Computed values

According to PBE, cubic Cd4Se3Te (P-43m, no. 215) (fixed Hg4TeSe3 cell) has a computed lowest direct bandgap of 0.365 eV.

At the GW (G0W0@PBE) level, sellaite (F2Mg) shows a computed lowest direct bandgap of 11.14 eV. When F2Mg (P42/mnm) is measured, the band gap is 12.4 eV (reflectance).

At the rev-vdW-DF2 level, orthorhombic Pb4S2SeTe (Pmm2, no. 25) shows a computed lowest direct bandgap of 0.436 eV.

According to LDA, triclinic GaLiMo2O8 (P-1, no. 2) has a computed lowest direct bandgap of 3.563 eV.